DFT results

TiV3C2 (space group Cm, #8), no spin | DFT-r2SCAN | formation energy -0.57 eV/atom
FeBi (space group P63/mmc, #194) | DFT-r2SCAN | formation energy 0.37 eV/atom
Nb5W3 (space group R3m, #160) | DFT-r2SCAN | formation energy -0.04 eV/atom
Ca(SH)I (space group P63mc, #186) | r²SCAN+rVV10 | formation energy -1.37 eV/atom
Hf5TiN5 (space group C2/m) | DFT-r2SCAN | formation energy -1.72 eV/atom
ThAuAl2 (space group Cmcm, #63) | DFT-r2SCAN | formation energy -0.56 eV/atom
SrAg2 (space group Imma) | DFT-r2SCAN | formation energy -0.29 eV/atom
Cu8Hg3AuGe4Te8S8 (space group Cm, #8) | DFT-r2SCAN | formation energy -0.20 eV/atom
InAl2N3 (space group Cmc21, #36) | DFT-r2SCAN | formation energy -1.11 eV/atom
Ti2GaGe3 (space group Amm2) | DFT-r2SCAN | formation energy -0.45 eV/atom
NiAs-type PtBi (space group P63/mmc, #194) | DFT-r2SCAN | formation energy -0.28 eV/atom
orthorhombic KNbO3 | r²SCAN+rVV10 | formation energy -2.83 eV/atom; vs measured: formation enthalpy = -1336 kJ/mol (orthorhombic perovskite, powder, 298 K, oxide melt solution calorimetry with thermochemical cycle)
Ba3Ti2O7 (space group I4/mmm) | DFT-r2SCAN | formation energy -3.33 eV/atom
ZrTa5C5 (space group C2/m, #12) | DFT-r2SCAN | formation energy -0.74 eV/atom
Ba4Mn3O10 (space group Cmce, #64) | r²SCAN+U | formation energy -2.61 eV/atom
Pd6Au2Al (space group P42/mnm, #136) | DFT-r2SCAN | formation energy -0.32 eV/atom
Nd2Tc2O7 (space group Fd-3m, #227) | DFT-r2SCAN | formation energy -2.66 eV/atom
ScNiB3 (space group Cmcm, #63) | DFT-r2SCAN | formation energy -0.60 eV/atom
LaMo2O6 (space group P-31m, #162) | DFT-r2SCAN | formation energy -2.53 eV/atom
Sc2Fe3Ir (space group R-3m, #166) | DFT-r2SCAN | formation energy -0.48 eV/atom
Ni5Zn (space group Cmmm, #65) | DFT-r2SCAN | formation energy -0.07 eV/atom
TaVC (space group P3m1, #156) | r²SCAN+rVV10 | formation energy -0.59 eV/atom
Th2Zr3Si4 (space group P41212) | DFT-r2SCAN | formation energy -0.91 eV/atom
Ag2Cr2O7 (space group P-1, #2) | DFT-r2SCAN | formation energy -1.38 eV/atom; vs measured: formation enthalpy = -1218 kJ/mol (298 K)
Pd3Cu13 (space group Amm2, #38) | DFT-r2SCAN | formation energy -0.06 eV/atom
PbSnTe2 (space group P4/mmm, #123) | r²SCAN+rVV10 | formation energy -0.38 eV/atom
Rb2TiO3 (space group Cmce, #64), no spin | r²SCAN+rVV10 | formation energy -2.66 eV/atom
Y16CdSi31 (space group Fmm2), no spin | DFT-r2SCAN | formation energy -0.55 eV/atom
La2Al3Si (space group P6/mmm, #191) | DFT-r2SCAN | formation energy -0.64 eV/atom
GaGeS (space group P-3m1, #164) | r²SCAN+rVV10 | formation energy -0.47 eV/atom
TiTa3O6 (space group R-3, #148) | r²SCAN+rVV10 | formation energy -2.82 eV/atom
Cu8SnS6 (space group Pmn21) | DFT-HSE06 | formation energy -0.29 eV/atom